Simulation summary

La3CTe (P21/m) / r2SCAN+rVV10 / E_f: -0.82 eV atom⁻¹
Li3AgU3Se8 (R-3m) / r2SCAN / E_f: -1.35 eV atom⁻¹
K2PaTe3O12 (R-3m) / r2SCAN / E_f: -1.78 eV atom⁻¹
RbNa2NpI6 (R3) / r2SCAN+rVV10 / E_f: -1.46 eV atom⁻¹
Sc4Mg5 (I4/mmm) / r2SCAN / E_f: -0.03 eV atom⁻¹
TbAgSn (P63mc) / r2SCAN / E_f: -0.68 eV atom⁻¹
Cs2TlCeSe4 (P2/m) / r2SCAN+rVV10 / E_f: -1.35 eV atom⁻¹
RbAgYCl6 (C2) / r2SCAN+rVV10 / E_f: -1.89 eV atom⁻¹
PbSn3S4 (Pm) / r2SCAN+rVV10 / E_f: -0.54 eV atom⁻¹
RhCuZn2 (Fm-3m) / r2SCAN / E_f: -0.31 eV atom⁻¹
Ni2TiSn (P63/mmc) / r2SCAN / E_f: -0.39 eV atom⁻¹; vs experiment: Ni2TiSn (Fm-3m): formation enthalpy -187 kJ/mol, or -0.485 eV/atom (298 K, direct reaction calorimetry)
RbAg2BrCl2 (P21/m) / r2SCAN+rVV10 / E_f: -1.09 eV atom⁻¹
TiNbAu (P4/nmm) / r2SCAN / E_f: -0.32 eV atom⁻¹
Na3BiSiO4(CO3) (P21/m) / r2SCAN / E_f: -2.06 eV atom⁻¹
Eu2Co4GeSi3 (P4mm) / r2SCAN / E_f: -0.54 eV atom⁻¹
PbZnUO5 (C2/c) / r2SCAN / E_f: -2.37 eV atom⁻¹
MgHf2Co3 (P4/mmm) / r2SCAN / E_f: -0.23 eV atom⁻¹
Ca4Pt3Au (P4/mmm) / r2SCAN / E_f: -0.92 eV atom⁻¹
BaAu6Si2 (P4/mmm) / r2SCAN / E_f: -0.30 eV atom⁻¹
CaPb3Zr4O12 (P1) / r2SCAN / E_f: -2.92 eV atom⁻¹
Ca2YAu3 (Cmmm) / r2SCAN / E_f: -0.86 eV atom⁻¹
EuZrI6 (C2/c) / r2SCAN+rVV10 / E_f: -1.36 eV atom⁻¹
Co2RhGa4 (I4/mmm) / r2SCAN / E_f: -0.30 eV atom⁻¹
C23H32O6 (P1) / r2SCAN+rVV10 / E_f: -0.29 eV atom⁻¹